{"formula": "rutile HfO2", "sg": "P42/mnm", "case": "at 9 GPa", "xc": "r2SCAN", "enthalpy difference with respect to the cubic fluorite structure [meV/atom]": 48.99}
{"formula": "HgCd2SeTe2", "sg": "P3m1, trigonal", "case": "+0.75% biaxial strain in the (0001) plane", "xc": "Stillinger-Weber (force field)", "elastic strain energy [meV/atom]": 0.924, "direction-averaged in-plane stress σ_ip (positive for tension) [GPa]": 0.618}
{"formula": "carborundum", "sg": "P3m1, trigonal", "case": "at 4.5 GPa", "xc": "MS2", "computed minimum direct energy gap [eV]": 3.188, "expt.": "SiC (3C, F-43m) at ambient pressure: smallest direct gap = 5.8 eV (X5v-X1c critical point transition, assigned with band calculation, reflectivity)"}
{"formula": "Li2Ca2SbAs", "sg": "Pmm2", "case": "+2.4% uniaxial strain along [100]", "xc": "PBE", "a-axis length [Å]": 4.293, "b-axis lattice constant [Å]": 4.433, "c-axis lattice parameter [Å]": 7.673, "ρ [g/cc]": 3.306, "mean nearest-neighbour distance [Å]": 2.758, "shortest Ca–neighbor distance in the first coordination shell [Å]": 3.223}
{"formula": "TaBiBa2O6", "sg": "Pmm2, orthorhombic", "case": "+4.5% biaxial strain in the (100) plane", "xc": "PET-OMAD-S (machine-learned potential)", "average volume per atom [Å3/atom]": 18.6}
{"formula": "NbTiPb2O6", "sg": "P4/mmm, tetragonal", "case": "-3% uniaxial strain along [110]", "xc": "PBEsol", "average volume per atom [Å3/atom]": 12.5}
{"formula": "SnZrPbSrO6", "sg": "I-4, tetragonal", "xc": "HSE06", "computed VBM–CBM gap [eV]": 4.53}
{"formula": "Na2MgPb", "sg": "P63/mmc", "xc": "PBEsol", "average volume per atom [Å3/atom]": 28.2, "expt.": "volume = 28.75 Å³/atom (293 K, diffraction)"}
{"formula": "PtHfSi2", "sg": "Pmn2_1, orthorhombic", "case": "-2.4% biaxial strain in the (001) plane", "xc": "PET-OMAD-S (machine-learned potential)", "average volume per atom [Å3/atom]": 14.9}
{"formula": "Hf2N2S", "sg": "P6_3/mmc, hexagonal", "case": "-3% biaxial strain in the (0001) plane", "xc": "r2SCAN+rVV10", "electron effective mass [m_0]": 0.40}
{"formula": "AgIn3", "sg": "I4/mmm", "case": "-1% biaxial strain in the (001) plane", "xc": "PBEsol", "perpendicular strain ε_⊥ along the (001) normal [%]": 0.888}
{"formula": "anatase titanium(IV) oxide", "case": "started as C2/c", "xc": "GW (G0W0@PBE)", "computed VBM–CBM gap [eV]": 3.59, "expt.": "band gap = 3.18 eV (anatase)"}
{"formula": "InSc2N3", "sg": "I4/mmm, tetragonal", "case": "-1.5% biaxial strain in the (001) plane", "xc": "PBE", "computed VBM–CBM gap [eV]": 0.52}
{"formula": "rock salt tin(II) selenide", "xc": "r2SCAN", "remark": "doubtful", "G_H [GPa]": 32.33, "Hill-averaged Young's modulus [GPa]": 80.85, "elastic tensor component C44 [GPa]": 20.04, "ν (Hill average)": 0.250, "speed of sound (longitudinal, polycrystalline) [km s⁻¹]": 4.011, "polycrystalline transverse sound velocity [km s⁻¹]": 2.315, "expt.": "SnSe (Pnma): Young's modulus = 26.4 GPa (ultrasonic pulse echo), Poisson's ratio = 0.37 (ultrasonic pulse echo), transverse speed of sound = 1250 m/s (ultrasonic pulse echo); SnSe (α, Pnma): shear modulus = 16 GPa, longitudinal speed of sound = 2717 m/s"}
{"formula": "In2BAlN4", "sg": "I-4, tetragonal", "case": "-1% biaxial strain in the (001) plane", "xc": "PBEsol", "average volume per atom [Å3/atom]": 11.0}
{"formula": "Ru2TaTi", "sg": "P4/mmm, tetragonal", "case": "+1% biaxial strain in the (001) plane", "xc": "AM05", "mean carrier speed at the Fermi energy [10⁵ m/s]": 3.003}
{"formula": "L12 TaIr3", "sg": "Pm-3m", "case": "+2.25% biaxial strain in the (001) plane", "xc": "SCAN", "average volume per atom [Å3/atom]": 14.7, "expt.": "unstrained TaIr3 (Pm-3m): volume = 14.67 Å³/atom (diffraction)"}
{"formula": "Ru2Ta", "sg": "Fd-3m, cubic", "xc": "PBE", "formation energy from the elements [eV/atom]": -0.06}
{"formula": "Ni4GeSi3", "sg": "Pm, monoclinic", "case": "+3.38% shear strain between [001] and [100]", "xc": "PET-OMat-S (machine-learned potential)", "elastic strain energy [meV/atom]": 5.164, "shear stress [GPa]": 3.913}
{"formula": "NbTiN2", "sg": "P4/mmm, tetragonal", "xc": "r2SCAN", "density of states within about 0.2 eV of the Fermi energy [states/eV per atom]": 0.465, "ΔE relative to C2/m [meV/atom]": 12.98}
{"formula": "TiNbBa2O6", "sg": "P4/mmm, tetragonal", "xc": "MACE-MPA-0 (machine-learned potential)", "average volume per atom [Å3/atom]": 13.8}
{"formula": "zeta′-SnAu5", "case": "-1.5% uniaxial strain along [1-100]", "xc": "PBE", "average volume per atom [Å3/atom]": 18.9, "expt.": "unstrained SnAu5 (R32): volume = 17.88 Å³/atom (diffraction)"}
{"formula": "ZnMgGeO4", "sg": "I2_12_12_1, orthorhombic", "case": "+2.4% uniaxial strain along [010]", "xc": "PBEsol+D3", "computed VBM–CBM gap [eV]": 2.37}
{"formula": "aluminum orthoniobate", "sg": "Cmmm, orthorhombic", "case": "+1% biaxial strain in the (001) plane", "xc": "rSCAN", "directionally averaged hole effective mass (harmonic mean) [m_0]": 1.732}
{"formula": "NbTaN", "sg": "P4/nmm, tetragonal", "xc": "PBEsol", "density of states within about 0.2 eV of the Fermi energy [states/eV per atom]": 0.541, "G_H [GPa]": 122.7, "Hill-averaged Young's modulus [GPa]": 320.6, "elastic tensor component C11 [GPa]": 465.6, "elastic tensor component C12 [GPa]": 183.7, "elastic tensor component C13 [GPa]": 188.1}
{"formula": "TaTiN2", "sg": "P3m1, trigonal", "case": "+2.4% biaxial strain in the (0001) plane", "xc": "r2SCAN", "perpendicular strain ε_⊥ along the (0001) normal [%]": -2.362}
{"formula": "Sc2Ge2Te5", "sg": "P-3m1, trigonal", "case": "+1% uniaxial strain along [1-100]", "xc": "rev-vdW-DF2", "average volume per atom [Å3/atom]": 28.7}
{"formula": "Co2Ru4WMo", "sg": "P-6m2, hexagonal", "case": "+2% biaxial strain in the (0001) plane, other dimensions held", "xc": "PBE", "computed VBM–CBM gap [eV]": 0.00}
{"formula": "NbTaN2", "sg": "Pmm2, orthorhombic", "xc": "PBEsol", "density of states within about 0.2 eV of the Fermi energy [states/eV per atom]": 0.066, "G_H [GPa]": 243.1, "Hill-averaged Young's modulus [GPa]": 592.6, "ν (Hill average)": 0.219, "speed of sound (longitudinal, polycrystalline) [km s⁻¹]": 7.576, "polycrystalline transverse sound velocity [km s⁻¹]": 4.546}
{"formula": "Ga2AlP3", "sg": "I-4m2, tetragonal", "case": "+3% biaxial strain in the (001) plane, other dimensions held", "xc": "mBJ", "electron effective mass [m_0]": 0.38}
{"formula": "Ca2PbH6", "sg": "P-3m1", "xc": "SevenNet-0 (machine-learned potential)", "incompressibility [GPa]": 49}
{"formula": "ZnCdSeTe", "sg": "P3m1, trigonal", "case": "+2.25% biaxial strain in the (11-20) plane", "xc": "PBEsol", "directionally averaged hole effective mass (harmonic mean) [m_0]": 0.123}